formula	space group	case	functional	atomic volume [Å3/atom]	measured
HgCdSSe	R3m	-	r2SCAN	27.5	-
AlInN2	Pmn21	at 6 GPa	MACE-MPA-0 (machine-learned potential)	12.5	-
Cu2Ir	I4/mmm	-1.5% biaxial strain in the (110) plane	CHGNet 0.3.0 (machine-learned potential)	12.9	-
NbScSr2O6	P4/mmm	-	rSCAN	13.5	-
gold	-	-	PBE	17.9	volume = 16.96 Å³/atom (diffraction)
ZrHf7Si8	Pmmm	at 4 GPa	PBEsol	16.5	-
Ti2PbCaO6	P4mm	-	PET-OMAD-S (machine-learned potential)	12.1	-
In3GaTeSe3	P3m1	-	optB88-vdW	31.0	-
PtMo2TiS8	P3m1	+2% biaxial strain in the (0001) plane	PBE+D3(BJ)	18.2	-
LaScO3	P3m1	-	SevenNet-l3i5 (machine-learned potential)	14.2	LaScO3 (Pnma): volume = 13.31 Å³/atom (diffraction)
Al4TeSe2S	P3	-	PBE+D3(BJ)	25.2	-
cubic barium titanate	Pm-3m	+1.6% biaxial strain in the (110) plane	rigid-ion Morse (force field)	13.1	unstrained BaTiO3 (Pm-3m): volume = 13.14 Å³/atom (298 K, diffraction)